{"compound": "orthorhombic Ru3CoMo4W2", "space_group": "Amm2, No. 38", "method": "hybrid DFT (HSE06)", "V/N [Å³/atom]": 14.8}
{"compound": "orthorhombic Mo2ZrO8", "system": "under uniaxial strain of -1% in the [010] direction", "method": "DFT (PBEsol)", "V/N [Å³/atom]": 17.9, "experiment": "unstrained Mo2ZrO8 (Pmn21): volume 17.87 Å³/atom (diffraction)"}
{"compound": "Ga3Al3P2Sb4", "space_group": "P3m1", "system": "+1.5% uniaxial strain along [11-20]", "method": "PET-OMat-S (machine-learned potential)", "V/N [Å³/atom]": 27.1}
{"compound": "orthorhombic Hf4CN3", "space_group": "Pmmm, No. 47", "method": "DFT (PBEsol)", "V/N [Å³/atom]": 11.6}
{"compound": "monoclinic ZrLaBa2O6", "space_group": "C2/m, No. 12", "system": "under uniaxial strain of -2.4% in the [010] direction", "method": "DFT (PBEsol)", "V/N [Å³/atom]": 16.2}
{"compound": "trigonal SnAgKCl6", "space_group": "P312, No. 149", "method": "DFT (PBEsol)", "V/N [Å³/atom]": 29.5}
{"compound": "cubic Ga3AlPt4Ge4", "space_group": "P-43m, No. 215", "method": "DFT (PBEsol)", "V/N [Å³/atom]": 17.5}
{"compound": "cubic CdBa2SeO6", "space_group": "Fm-3m, No. 225", "method": "mBEEF", "V/N [Å³/atom]": 13.9}
{"compound": "hexagonal Nb3Ta2HfN6", "space_group": "P-6m2, No. 187", "method": "optB86b-vdW", "V/N [Å³/atom]": 10.9}
{"compound": "Ba2SrCaSb2", "space_group": "P-4m2", "method": "DFT (PBEsol)", "V/N [Å³/atom]": 37.2}
{"compound": "cubic ZnCuAgSc", "space_group": "F-43m, No. 216", "method": "LAK", "V/N [Å³/atom]": 17.0}
{"compound": "monoclinic In3AlPAsSb2", "space_group": "Cm, No. 8", "method": "DFT (r2SCAN)", "V/N [Å³/atom]": 29.4}
{"compound": "TiNi2", "space_group": "Cmcm", "method": "MACE-MPA-0 (machine-learned potential)", "V/N [Å³/atom]": 12.4}
{"compound": "rhombohedral Zn3Be2Se4Te", "space_group": "R3m, No. 160", "system": "under biaxial strain of -1% in the (11-20) plane", "method": "r2SCAN+D4", "V/N [Å³/atom]": 21.1}
{"compound": "RbKS5", "space_group": "Cm", "system": "at 1.5 GPa", "method": "r2SCAN+SOC", "V/N [Å³/atom]": 27.4}
{"compound": "tetragonal Ta2CuSb3", "space_group": "P-4m2, No. 115", "method": "LAK", "V/N [Å³/atom]": 20.4}
{"compound": "monoclinic In2Ir", "space_group": "C2/m, No. 12", "method": "vdW-DF2", "V/N [Å³/atom]": 24.0}
{"compound": "triclinic Al4Ca2Se3S5", "space_group": "P1, No. 1", "method": "PET-OMAD-S (machine-learned potential)", "V/N [Å³/atom]": 22.5}
{"compound": "tetragonal Sn2HgBeAs4", "space_group": "I-42m, No. 121", "method": "DFT (PBEsol)", "V/N [Å³/atom]": 24.7}
{"compound": "tetragonal Sn3CdSe4", "space_group": "P4/mmm, No. 123", "method": "DFT (PBEsol)", "V/N [Å³/atom]": 25.4}
{"compound": "ScBiS2", "space_group": "C2/c", "method": "DFT (r2SCAN)", "V/N [Å³/atom]": 24.8}
{"compound": "NbCrN", "space_group": "P4/nmm", "method": "HISS", "V/N [Å³/atom]": 10.8, "experiment": "volume 11.36 Å³/atom (diffraction)"}
{"compound": "Fe5Ir", "space_group": "Cmmm", "method": "hybrid DFT (HSE06)", "V/N [Å³/atom]": 12.8}
{"compound": "orthorhombic CuAg2Ca3", "space_group": "Cmmm, No. 65", "method": "WC", "V/N [Å³/atom]": 23.3}